formula  symmetry  functional  result  experiment
In5SnO6(OH)6  P1  r²SCAN, from the optical spectrum  plasma energy of the free electrons 2.69 eV  -
bismuth tetroxide  C2/c  DFT (r2SCAN)  static permittivity 26  -
HgSn2As2  Pnnm  r²SCANh  energy of formation 0.0 eV/atom  -
CsIn2SbAs  R-3m  r²SCAN+rVV10  volume 35 Å³/atom  -
K2FeGeO4  C2221  r²SCAN+U  energy of formation -1.9 eV/atom  -
FePt2SbO8  Imm2  r²SCAN+U  volume 11 Å³/atom  -
(10-10)-oriented Sc2Nb2SnC3 surface  P63/mmc  DFT (PBEsol)  surface energy 1.8 J/m2  -
D03 Cu3Sn  -  DFT (r2SCAN)  volume 14 Å³/atom  Cu3Sn (Cmcm): volume 14.28 Å³/atom (293 K, diffraction)
CsTa3Te3  P21/m  DFT (r2SCAN)  spin polarisation of the current, negative for the minority spin 0.00 %; lowest plasma frequency of any direction 0.75 eV; highest plasma frequency in r2SCAN 3.31 eV; resistivity times mean free path 43.8 10⁻¹⁶ Ω m²; resistivity times mean free path, along the best axis 18.1 10⁻¹⁶ Ω m²; resistivity times mean free path, along the worst axis 159.0 10⁻¹⁶ Ω m²  -
Au3Ge5P6  I-43m  hybrid DFT (HSE06)  calculated band gap 0.8 eV  -
technetium monocarbide  I41md  DFT (r2SCAN)  volume 10 Å³/atom  -
W3Mn  Fm-3m  DFT (r2SCAN)  shear modulus 112 GPa; Young's modulus 293 GPa  -